Calculated properties

- ScOF [R-3m, No. 166]: r²SCAN+D4 heat of formation -4.06 eV per atom
- Zr2MgCaN4 [P2/m, No. 10]: DFT (r2SCAN) heat of formation -1.65 eV per atom
- YLi2SbS4 [C2, No. 5]: r²SCAN with spin-orbit coupling r2SCAN+SOC band gap 0.73 eV
- Ni2La2I [P-6m2, No. 187]: DFT (PBEsol) total magnetic moment per atom 0.00 μB/atom
- ScTlO2 [Pmmn, No. 59]: hybrid DFT (HSE06) calculated band-gap energy 2.75 eV
- ZnSb2O6 [P4_2/mnm, No. 136]: DD-r²SCANH with spin-orbit coupling calculated band-gap energy 3.83 eV; vs experimental value: band gap = 3.31 eV (single crystal, 295 K, UV-vis absorption edge)
- Ac5KTe6S6 [Pmm2, No. 25]: r²SCAN+rVV10 mean atomic volume 29.3 Å3/atom
- In3AsSe3 [Pmm2, No. 25]: r²SCAN+rVV10 conduction-band effective mass 0.12 m_0
- VCuLi2S4 [P-42m, No. 111]: hybrid DFT (HSE06) calculated band-gap energy 2.35 eV
- Ir2TcW [Pmm2, No. 25]: DFT (r2SCAN) mean atomic volume 14.5 Å3/atom
- PbBaF6 [C2/m, No. 12]: DFT (r2SCAN) pressure derivative of the average refractive index (dn/dP) 17.17 10⁻³ per GPa, highest photoelastic stress coefficient 22.75 per TPa, largest longitudinal-mode acousto-optic figure of merit 25.68 10⁻¹⁵ s³/kg, largest Brillouin scattering figure of merit n⁷p²/ρv 189.2 10⁻⁹ m² s/kg
- Cd2TlAsTe [P3m1]: r²SCANh calculated band-gap energy 0.87 eV
- ZnC2H6 [Pnnm, No. 58]: the Bethe-Salpeter equation (on r²SCAN's bands) Eb^BSE (lowest singlet exciton) 1.589 eV, energy of the first bright exciton relative to the lowest singlet exciton 413 meV, E(first non-dark singlet) − E(S1) 413 meV, total oscillator strength per unit volume of the lowest-energy bright exciton 5.48 per nm³, oscillator strength of the first bright exciton along its strongest polarization direction 16.4 per nm³, singlet–triplet exchange splitting of the lowest exciton 225.2 meV
- Ca3LaBi2 [I4mm]: r²SCAN+rVV10 (remark: the magnetic order is undecided) maximum magnetic moment on an individual atom 0.27 Bohr magnetons, spontaneous magnetization 0.04 T, unsigned degree of spin polarisation at EF 39 %, lowest energy among non-FM spin configurations, referenced to FM 37.2 meV per magnetic atom
- Tl2SiF6 [Fm-3m, No. 225]: r²SCAN, of the electrons alone, at long wavelengths n 1.594, optical birefringence 0.000; vs experimental value: refractive index = 1.546 (powder, at 589 nm, grain immersion in white light)
- spinel In2HgS4: hybrid DFT (HSE06) calculated smallest direct gap 1.70 eV, calculated electronic band gap Eg with SOC included 1.42 eV; vs experimental value: smallest direct gap = 1.75 eV (optical reflection), band gap = 2.0 eV (spinel)
- V5K3O14 [P31m, No. 157]: hybrid DFT (HSE06) calculated band-gap energy 3.54 eV
- fergusonite NbYO4, temperature: 300: Boltzmann equation in PET-MAD, on a structure that the potential relaxed and DFT didn't mean LTC at 300 K (phonon Boltzmann equation, machine-learned force field) 4.74 W/(m·K), κph at 300 K along the most thermally conductive direction, from the BTE using a machine learning potential (MLP) 5.30 W/(m·K), lowest directional lattice thermal conductivity at 300 K from the Boltzmann transport equation with a machine-learning interatomic potential 3.76 W/(m·K), lattice thermal conductivity anisotropy ratio κ_max/κ_min at 300 K (BTE, machine-learned potential) 1.41, Tr(κL)/3 of the isotope-pure crystal at 300 K from the phonon Boltzmann equation with an ML interatomic potential 4.75 W/(m·K), mean relative phonon linewidth at 300 K (BTE, machine-learning potential) 2.5 %
- NbTaO4Br2 [Amm2, No. 38]: HSE06+D3 calculated band-gap energy 2.11 eV
- PbAu4Sb3 [Imm2, No. 44]: linear response in PBEsol electron-phonon coupling constant λ 0.58
- OsZr6Sb2 [P-62m, No. 189]: DFT (PBEsol) total magnetic moment per atom 0.00 μB/atom
- SnKSb [R-3m, No. 166]: hybrid DFT (HSE06) calculated band-gap energy 0.85 eV; vs experimental value: SnKSb (P63mc): optical gap = 0.54 eV (from a Tauc plot for an indirect gap, at an unstated temperature, by diffuse reflectance)
- Sc2CBr2 [R-3m, No. 166]: r²SCAN+rVV10 heat of formation -1.53 eV per atom
- GaInS3 [P3m1, No. 156]: r²SCAN+rVV10 density ρ 4.25 g cm⁻³, decomposition energy ΔEd (compound minus competing phases) 22 meV/atom, cohesion energy 3.76 eV per atom